DFT results

With GW (G0W0 from PBE), we obtain for LiBaAs [No. 187] a theoretical smallest valence-to-conduction band gap at the same k-point of 1.088 eV.
Calculations on Fe8Co5Ni3 [P2/m] with PBE yield an E_f of -0.01 eV/atom.
Calculations on Mo3Pd [Pm-3m] with MACE-MPA-0 (machine-learned potential) yield a lowest zone-center optical phonon frequency (negative if imaginary) of 129.7 cm⁻¹.
With PBE, we obtain for BaPbTi2O6 [Fm-3m] a crystal density of 6.968 g/cm³, a mean nearest-neighbour distance of 2.165 Å, a unit cell dimension a of 7.996 Å and an average Pb-site bond length (12 nearest neighbors) of 2.827 Å.
With PET-OMAD-S (machine-learned potential), we obtain for ordered ZnSe0.4Te0.6 [No. 119] a volume of 25.7 Å³ per atom.
Calculations on BeCo2Si [No. 225] (in the unit cell of MnCo2Si) with PBEsol yield a magnetic moment per atom of 0.00 μB per atom.
Calculations on ordered Sc2Se1.5Te1.5 [No. 8] with PBE+D3(BJ) yield a crystal density of 5.654 g/cm³, a mean nearest-neighbour distance of 2.774 Å, a unit cell dimension a of 14.06 Å, a b of 3.685 Å, a lattice parameter c of 9.155 Å and a β (conventional cell) of 98.16 degrees.
Calculations on AlGaSb2 [P3m1] with SCAN yield a theoretical band-gap energy of 0.25 eV.
Calculations on CrMoC2 [No. 166] (+1% (0001) biaxial strain) with rSCAN yield a volume of 9.8 Å³ per atom.
With PBE, we obtain for Pb2Hg2SeTe3 [Cm] (+2.4% uniaxial strain along [010], other dimensions held) a strain energy of 2.696 meV per atom and a uniaxial stress (+ tensile, − compressive) of 1.001 GPa.
With SevenNet-l3i5 (machine-learned potential), we obtain for Ti3Sn [No. 221] (+0.75% strain applied along the [001] axis) a lowest zone-center optical phonon frequency (negative if imaginary) of 97.47 cm⁻¹.
When unstrained Ag (P63/mmc) is measured, the volume is 17.81 Å³/atom (diffraction). With PBEsol, we obtain for hcp Ag [No. 194] (-1.5% (0001) biaxial strain) a volume of 16.4 Å³ per atom.
With SevenNet-l3i5 (machine-learned potential), we obtain for ordered CsNbI1.5Br1.5 [No. 38] (-0.5% (001) biaxial strain) a volume of 40.2 Å³ per atom.
With PBE, we obtain for ordered Sn0.25Si0.75 [No. 51] (+4.5% strain along the [010] axis, no transverse cell relaxation) a theoretical band-gap energy of 0.00 eV.
With PBE, we obtain for VAl2Ge [No. 123] an electronic density of states near the Fermi level (within about 0.2 eV) of 0.587 states/eV per atom, an average band velocity magnitude at E_F of 4.047 10⁵ m/s, an electron spin polarization in an energy window around E_F of 1.82 % and a highest spin magnetic moment among all atomic sites of 1.194 μ_B.
With PBE, we obtain for chalcopyrite AgGaS2 (+3% (001) biaxial strain) a relative change in the (001) interplanar spacing of -4.299 %.
Calculations on NbIn7 [No. 229] with MACE-MPA-0 (machine-learned potential) yield an elastic stiffness constant C11 of 42.38 GPa, an elastic stiffness constant C12 of 61.68 GPa and an elastic stiffness constant C44 of 21.14 GPa.
With rigid-ion Morse (force field), we obtain for GdScO3 [No. 62] (+2% (001) biaxial strain) a strain energy of 8.725 meV per atom and an average in-plane stress (σ_xx + σ_yy)/2 (tensile > 0) of 5.319 GPa.
Calculations on ScNbO4 [P-4m2] with PBE yield a directionally averaged hole effective mass (harmonic mean) of 1.388 m_e.
When unstrained Mg2Pb (Fm-3m) is measured, the volume is 26.62 Å³/atom (diffraction). With EAM (force field), we obtain for antifluorite Mg2Pb (+1.5% (001) biaxial strain) a volume of 30.5 Å³ per atom.
With PBE, we obtain for Pt3Zn3Ga2 [Pm] (on the lattice of Pt3Hg3Ga2) a theoretical band-gap energy of 0.00 eV.
With PBE, we obtain for Hf13Cr6Fe7 [No. 166] a highest spin magnetic moment among all atomic sites of 1.560 μ_B.
Calculations on a freestanding sheet of CdI2 (under an in-plane biaxial strain of +2%) with PET-MAD-S 1.6 (machine-learned potential) yield a strain energy of 4.293 meV per atom and an average in-plane stress (tensile positive) of 0.625 N/m.
Calculations on PtNiAl3 [No. 156] (at a pressure of 8 GPa) with WC yield a theoretical band-gap energy of 0.00 eV.